Simulation summary

LDA run on CoPt in #221 finished: formation energy = 0.14 eV per atom [expt.: CoPt (P4/mmm): formation enthalpy -25 kJ/mol, or -0.13 eV/atom (thermochemical compilation)]
LDA run on Sn2BiTaO6 in Amm2 (remark: doubtful) finished: harmonic average of the effective mass of holes over crystal directions = 0.747 m0
PBE run on B2 RuAl in Pm-3m, +2.4% biaxial strain in the (001) plane (remark: without LO-TO splitting) finished: highest optical phonon frequency at Γ = 294 cm^-1
PET-OMAD-S (machine-learned potential) run on GeSi15 in #38, -1.6% isotropic strain within the (010) plane finished: average volume per atom = 19.8 Å³ per atom
PBE+D3(BJ) run on Sb2Se2Te, 2D sheet, isotropic in-plane strain of +1.6% finished: electron effective mass m* = 0.11 m0
PBEsol run on LiRh in P-6m2 finished: minimum optical phonon frequency ω_min at the Γ point (imaginary modes negative) = 181.2 cm^-1
PBE run on B2MgO6Sr2 in #12, +1.5% biaxial strain parallel to (010), zero out-of-plane strain finished: energy relative to the unstrained structure = 2.875 meV atom⁻¹, average in-plane stress (tensile positive) = 2.911 GPa
PBE run on CdMg2Se8Zn5 in #160, -2% isotropic strain within the (0001) plane finished: harmonic average of the effective mass of holes over crystal directions = 0.430 m0, energy relative to the unstrained structure = 6.772 meV atom⁻¹, average in-plane stress (tensile positive) = -2.113 GPa
r2SCAN run on GePb3C3Sn in Pmm2 finished: longest Sn bond length in the first coordination shell = 2.243 Å
PET-OMat-S (machine-learned potential) run on Al2CdMgSc4 in #166 finished: stiffness matrix element C44 = 32.79 GPa
LDA run on Co2NiSi6 in #139, -1% strain applied along the [100] axis finished: average volume per atom = 12.2 Å³ per atom
LDA run on Ga4O in P-43m finished: formation energy = -0.36 eV per atom
revPBE+D3(BJ) run on InGaSTe in Pmn21, -1.5% uniaxial strain along [100] (remark: doubtful) finished: electron effective mass m* = 0.25 m0
PBEsol run on Ta2Zr in #227 finished: average volume per atom = 19.7 Å³ per atom
optB88-vdW run on S2Se4Sn3 in #12, +1% isotropic strain within the (100) plane finished: calculated band gap = 0.44 eV
PBEsol run on LuYAl2O6 in R32 finished: ρ = 6.897 g/cm³, average nearest-neighbour interatomic distance = 1.950 Å, a-axis lattice constant = 5.244 Å, unit-cell edge length c = 12.55 Å, mean distance between the lutetium site and the 3 closest atoms = 2.188 Å
PET-OMAD-S (machine-learned potential) run on Sb2SiZn in #160 finished: minimum optical phonon frequency ω_min at the Γ point (imaginary modes negative) = 41.14 cm^-1
PBE run on MoN2Zr in #187 finished: density of states within about 0.2 eV of the Fermi energy = 0.525 states/eV per atom, Fermi-surface average of v_F = 2.468 10⁵ m/s
PBEsol run on CaZn2Pb2 in P4/nmm finished: calculated band gap = 0.00 eV
PET-OMAD-S (machine-learned potential) run on 4H-SiC in P63mc, started as P63mc (form 1) finished: average volume per atom = 10.4 Å³ per atom [expt.: SiC (R3m): volume 10.33 Å³/atom (diffraction)]
SevenNet-l3i5 (machine-learned potential) run on FeNi2Pt in #166, -1% strain applied along the [0001] axis finished: average volume per atom = 12.4 Å³ per atom
HSE06@PBE run on Cl6CsKSn in #216 finished: calculated band gap = 3.85 eV
PET-MAD-S 1.6+D3(BJ) (machine-learned potential) run on Ba2O6TiZr in #123, +1% strain applied along the [001] axis finished: average volume per atom = 13.7 Å³ per atom
r2SCAN run on LiPd3 in #221 finished: density of states within about 0.2 eV of the Fermi energy = 0.896 states/eV per atom, Fermi-surface average of v_F = 3.387 10⁵ m/s